Computed values

1. KLaRu2O6 (space group C2/m): HSE06 net magnetic moment μ 0.40 Bohr magnetons per atom
2. MgScAlTe4 (space group I-4), -1% uniaxial strain along [110]: r2SCAN mean atomic volume 34.7 Å3/atom
3. C2H6N10S2 (space group P-1): PBEsol+D3 mean atomic volume 9.9 Å3/atom
4. Li₆TiY₂ (space group P6/mmm): PBEsol+SOC (remark: doubtful) electronic DOS in a window of about ±0.2 eV centered on the Fermi energy 1.159 states/eV per atom, largest local spin magnetic moment μ_spin 0.010 μ_B
5. O₇PbTi₃ (space group P2₁/m), uniaxial strain ∥ [100]: -3%, transverse dimensions constant: GFN1-xTB (tight binding) strain-induced change in total energy 6.456 meV atom⁻¹, uniaxial stress (tension positive) -6.695 GPa
6. FeGeNi₆ (space group P4/mmm), [001] axis strained uniaxially by +1.6%: v2-sregTM calculated bandgap 0.00 eV
7. ordered GaSb₀.₂₅As₀.₇₅ (space group Cm): r2SCAN+SOC mean atomic volume 24.2 Å3/atom
8. MnRuRhGa (space group R3m): r2SCAN electronic DOS in a window of about ±0.4 eV centered on the Fermi energy 0.507 states/eV per atom, largest local spin magnetic moment μ_spin 3.618 μ_B
9. AgO₇S₂Ta (space group Cmcm), biaxial ε_∥ = -1.6%, (100) plane: rev-vdW-DF2 directionally averaged hole effective mass (harmonic mean) 3.194 mₑ, strain-induced change in total energy 3.076 meV atom⁻¹, ⟨σ_∥⟩ (tension positive) -1.986 GPa
10. F₂N₂O₄Xe (space group P1̄): SCAN+rVV10 mean atomic volume 14.8 Å3/atom
11. B₄V₃ (space group Immm), [001] axis strained uniaxially by +1.5%: PBEsol electronic DOS in a window of about ±0.2 eV centered on the Fermi energy 0.408 states/eV per atom, strain-induced change in total energy 3.622 meV atom⁻¹, uniaxial stress (tension positive) 9.061 GPa
12. C₅H₅NO₃S (space group P2₁/c), at a pressure of 6 GPa: TASK (remark: doubtful) directionally averaged hole effective mass (harmonic mean) 4.928 mₑ
13. Sr2YBiO2Te3 (space group Cm): r2SCAN mean atomic volume 28.1 Å3/atom
14. As₂La₂Ni₂SiSn (space group P4mm), biaxial ε_∥ = +1%, (001) plane: r2SCAN-L electronic DOS in a window of about ±0.2 eV centered on the Fermi energy 0.609 states/eV per atom
15. F₆Re (space group R3̄), at a pressure of 1 GPa: LDA net magnetic moment μ 0.14 Bohr magnetons per atom
16. Au₄Pd (space group Immm): PBEsol electronic DOS in a window of about ±0.2 eV centered on the Fermi energy 0.314 states/eV per atom, Voigt–Reuss–Hill shear modulus 28.56 GPa, Young's modulus (Voigt–Reuss–Hill average) 81.41 GPa, polycrystalline Poisson's ratio ν (Hill average) 0.425, aggregate compressional wave velocity V_P 3.487 km s⁻¹, shear sound speed (polycrystalline) 1.258 km s⁻¹
17. MgNa₂S₄Sn (space group P4̄2m): PBEsol calculated bandgap 1.50 eV
18. BNb (space group Pnma): LDA (remark: doubtful: it includes the strain energy of another functional's geometry) E_form -0.82 eV/atom
19. Heusler AlCo₂Ti (space group Fm3̄m), [001] axis strained uniaxially by +3%: r2SCAN net magnetic moment μ 0.25 Bohr magnetons per atom; vs experimental value: unstrained AlCo2Ti (Fm-3m): saturation moment per atom = 0.1875 μB (5 K, SQUID magnetometry)
20. AlGa₄InN₆ (space group Cmmm), [001] axis strained uniaxially by -0.8%: PBEsol strain-induced change in total energy 0.487 meV atom⁻¹, uniaxial stress (tension positive) -2.017 GPa
21. Al₂Co₃ (space group R3̄m): v2-sregTM electronic DOS in a window of about ±0.2 eV centered on the Fermi energy 0.798 states/eV per atom, spin polarisation near the Fermi level -54.43 %, largest local spin magnetic moment μ_spin 1.071 μ_B
22. InGaAl2Sb4 (space group R3m): SevenNet-l3i5 (machine-learned potential) Voigt–Reuss–Hill shear modulus 15.64 GPa, Young's modulus (Voigt–Reuss–Hill average) 41.25 GPa, elastic stiffness coefficient c11 61.99 GPa, elastic stiffness coefficient c12 27.95 GPa, elastic stiffness coefficient c13 24.52 GPa, elastic stiffness coefficient c33 62.88 GPa
23. Sc2In2GaN5 (space group R3m): HSE06 calculated bandgap 2.12 eV
24. BiO₇Sc₃ (space group Cmcm): r2SCAN mean atomic volume 12.1 Å3/atom